## double perovskite NaLa₂TaO₆
DFT-PBEsol results
remark: doubtful
direction-averaged hole mass mh (harmonic mean): 2.950 m_0

## Ba₅N₂SeS in Cm, #8
RS-DDH results
theoretical direct band gap: 1.631 eV

## Zn₂Sn₂HgTe₅ in P1, #1
DFT-PBEsol results
E_f: -0.19 eV per atom

## La₃Fe₂Ge₄ in C2/m, #12
PBEsol+DMFT results
maximum PM-phase persistent d-shell moment: 0.727 Bohr magnetons
largest instantaneous d-shell magnetic moment: 1.915 Bohr magnetons
mass enhancement m*/m: 1.510

## MoFe3 in Cmcm
DFT-PBEsol results
V/N: 11.9 A^3/atom

## Co₆NiTa₂V₂ in P3m1, #156
r2SCAN+rVV10 results
N(E) within ~0.4 eV of EF: 0.855 states/eV per atom

## Rb₂RuF₆ in P-3m1, #164, lattice fixed to that of Cs₂RuF₆
DFT-PBEsol results
net spin moment: 0.22 μB per atom

## ordered Hf₀.₅Zr₀.₅C in P3m1, #156
MACE-MPA-0 (machine-learned potential) results
E_f: -0.86 eV per atom

## AgCu₂SbSe₄ in I-42m, #121
DFT-r2SCAN results
E_f: -0.21 eV per atom

## CrRh₃ in Pm-3m, #221
mBEEF results
net spin moment: 0.46 μB per atom

## silver metasilicate in P2₁2₁2₁, #19, +0.8% [010] uniaxial strain
DFT-HSE06 results
theoretical band gap: 2.07 eV

## C₂N₂Te in Cmce, #64
HSE06+BSE results
binding energy Eb of the lowest-energy direct exciton: 1.459 eV
refractive index n at 589 nm with electron-hole interaction: 2.035

## Ir₇In in Fm-3m, #225, lattice fixed to that of Pt₇In
TASK results
remark: doubtful
N(E) within ~0.2 eV of EF: 0.729 states/eV per atom

## Hf₂ZrSe₄Te₂ in Cm, #8, P = 6 GPa
BEEF-vdW results
N(E) within ~0.2 eV of EF: 0.212 states/eV per atom

## Hf₃SeTe₅ in P3m1, #156
HSE06+D3(BJ) results
theoretical band gap: 0.00 eV

## Mn₄Pd₄Ni in I4/mmm, #139
MACE-MPA-0 (machine-learned potential) results
lowest zone-center optical phonon frequency (negative if imaginary): 88.90 1/cm

## wurtzite ZnTe in P63mc, -0.8% biaxial strain in the (10-10) plane
DFT-r2SCAN results
V/N: 28.3 A^3/atom
observed: unstrained ZnTe (P63mc): volume 27.59 Å³/atom (diffraction)

## Cr₃Fe₂Co₂ in Cm, #8
PET-OMat-S (machine-learned potential) results
Voigt–Reuss–Hill shear modulus: 76.91 GPa
Young's modulus (Voigt–Reuss–Hill average): 200.5 GPa
Poisson's ratio νH in the Hill approximation: 0.303
isotropic aggregate VP: 5.801 km s⁻¹
transverse sound velocity vt of the polycrystalline aggregate: 3.082 km s⁻¹
elastic Debye temperature θD: 457.0 K

## NbW4CrN6 in P-6m2, spins ferromagnetic
SCAN results
theoretical band gap: 0.00 eV

## B₄P₃As in P3m1, #156
PET-OMat-S (machine-learned potential) results
lowest zone-center optical phonon frequency (negative if imaginary): 130.5 1/cm

## CdSnCl₆ in R-3, #148
mBEEF results
remark: doubtful
direction-averaged hole mass mh (harmonic mean): 2.444 m_0

## In₆P₃AsSb₂ in P3m1, #156
OFR2 results
V/N: 28.7 A^3/atom

## Si₆H₁₆O₄P₂ in P-1, #2
rVV10 results
V/N: 13.0 A^3/atom

## FeIr₂Zn in P4/mmm, #123, +3% (001) biaxial strain, out-of-plane dimension fixed
WC results
N(E) within ~0.4 eV of EF: 0.846 states/eV per atom
largest on-site spin moment: 2.642 Bohr magnetons

## LiBrI₆ in R-3m, #166
DFT-PBEsol results
remark: without LO-TO splitting
highest-frequency Γ mode without LO–TO splitting: 198 1/cm

## MgMn₄Se₂Te₃ in I-4m2, #119, FM ordering
DFT-PBEsol results
V/N: 28.5 A^3/atom

## copper aluminum ditelluride in R3m, #160
DFT-PBEsol results
V/N: 27.0 A^3/atom

## MgBH₅ in C2/c, #15
B3PW91 results
theoretical direct band gap: 6.680 eV

## CdVO₃ in I4/mcm, #140
DFT-PBEsol results
N(E) within ~0.2 eV of EF: 0.415 states/eV per atom
spin polarisation in the vicinity of the Fermi level: 7.60 %
largest on-site spin moment: 0.139 Bohr magnetons

## SrGeTe₂ in P4/mmm, #123
TASK results
electron band mass: 0.10 m_0

## Y₃C₂ in R-3m, #166, P = 5 GPa
SG4 results
V/N: 19.1 A^3/atom

## C16H12N8Se2 in P-1
r2SCAN+D3(BJ) results
V/N: 10.5 A^3/atom